Simulation summary

HSE03 gives NiAg7Al8 (Pm-3m) a computed band gap Eg of 0.00 eV. r²SCAN predicts that ScZrNi4Al2 (P-6m2) has a cell parameter a of 4.061 Å and a c lattice constant of 8.080 Å. MVS gives La3YBi4 (Cmmm) a density of electronic states g(E) within roughly 0.4 eV on either side of the Fermi level of 0.085 states/eV per atom. GGA-PBEsol gives tetragonal AuFeSc₂ (P4/mmm) a density of electronic states g(E) within roughly 0.4 eV on either side of the Fermi level of 0.600 states/eV per atom. r²SCAN gives a titanium-for-gallium substitution (Ti_Ga) (site 2 of 3) in monoclinic Ga₅InSb₆ (P2) (1 of 10 replaced) a total spin magnetic moment of the cell of 1 Bohr magnetons and a largest local magnetic moment (spin contribution) of 0.936 Bohr magnetons. GGA-PBEsol gives tetragonal InMgZnNb₃ (I4/mmm) a cell volume per atom of 17.5 Å³ per atom. DSH predicts that a cadmium-for-vanadium substitution (Cd_V) in orthorhombic V₂Zn₃O₈ (Cmce) (1 of 4 replaced) (remark: doubtful) has a computed maximum bandgap in the neighbourhood of the Fermi energy of 2.825 eV. Experiment gives undoped V2Zn3O8 (Cmce) a band gap of 2.96 eV (powder, UV-vis absorption edge with integrating sphere). N12-SX gives the (010) monoclinic TaGaSrO₅ surface (C2/c) (film 9.2 angstroms in thickness) a computed band gap Eg of 2.92 eV.